First-principles data

Task: estimate the r²SCAN result for GeSi2O6 in No. 96.
Answer: static dielectric constant 4.4

Q: What does r²SCAN's bands fitted to HSE06's (with spin-orbit coupling) give for LiAgSn2Si3As6 in I222 (temperature: 300, bands: hse06, carriers: holes, doping: 19)?
A: The band gap of the bands used, in HSE06 with spin-orbit coupling is 0.81 eV.

Q: What does r²SCAN give for Ga11SiO18 in No. 8?
A: The contrast of the reflectance between polarisations at 633 nm is 0 points, the mean ε2 of the transitions between bands from 800 to 2500 nm is 0.1, the mean absorption of a small sphere in water from 700 to 1350 nm is 22.4 μm² per μm³ and the mean absorption of a small sphere in water from 400 to 700 nm is 1.0 μm² per μm³.

Q: What does r²SCAN+rVV10 give for Mg4Pt4GeSb3 in P-43m?
A: The contrast of the reflectance between polarisations at 633 nm is 0 points and the redness a* less yellowness b* is -12.

Task: estimate the perturbation theory (r²SCAN) result for ZrSnTe3 in Fddd (temperature: 600, bands: hse06, carriers: holes, doping: 19).
Answer: electronic permittivity, as AMSET was given it 14.7

Q: What does r²SCAN+rVV10 give for Zr2CS2 in No. 164?
A: The shear modulus is 28 GPa and the Young's modulus is 72 GPa.

Task: estimate the r²SCAN result for Bi2Nb3O6 in P-62m.
Answer: volume 14.6 Å³ per atom

Q: What does Boltzmann equation in r²SCAN give for Sc2O2Te in No. 164 (temperature: 300)?
A: The mean width of the phonons, as a share of their frequency, at 300 K by the Boltzmann equation in r2SCAN is 2.03 % and the share of the lattice thermal conductivity that is tunnelling between modes at 300 K by the Boltzmann equation in r2SCAN is 1.72 %.

Task: estimate the AMSET without the carriers' screening of phonons (r²SCAN's bands fitted to HSE06's, with spin-orbit coupling) result for Ba3Th3Au6Sb8 in No. 146 (temperature: 300, bands: hse06, carriers: holes, doping: 19).
Answer: Seebeck coefficient with 10¹⁹ holes per cm³ at 300 K by AMSET 378 μV/K, peak power factor with holes at 300 K by AMSET 24.0 μW/(cm K²), peak power factor with holes at 300 K by AMSET along the best axis 24.9 μW/(cm K²), ratio of the best axis's peak power factor with holes at 300 K by AMSET to the worst axis's at that doping 1.1 and peak figure of merit with holes at 300 K for an assumed lattice 0.55

Task: estimate the r²SCAN result for Ni2In3SnO8 in No. 12.
Answer: density 6.70 g/cm³, energy above competing phases 98 meV/atom, cohesive energy 4.58 eV/atom and states at Fermi level 0.15 per eV per atom

Q: What does r²SCAN give for beta-PdBi2?
A: The volume is 25.2 Å³ per atom.
In the lab, it shows a volume of 24.46 Å³/atom (diffraction).

Q: What does r²SCAN+rVV10 give for Cs6Cd6Te11 in P1?
A: The net magnetic moment is 0.00 μB per atom.

Task: estimate the r²SCAN result for InPb4Bi in No. 38.
Answer: shear modulus 9 GPa and Young's modulus 25 GPa

Q: What does r²SCAN give for Cu7AuAl16 in No. 225?
A: The volume is 16.0 Å³ per atom.

Q: What does r²SCAN+rVV10 give for a (010)-oriented ZnIn4ON4 surface in No. 36?
A: The surface energy is 1.54 J/m².

Task: estimate the r²SCAN, from the optical spectrum result for Y3Cu2O6 in No. 139.
Answer: plasma energy of the free electrons 3.01 eV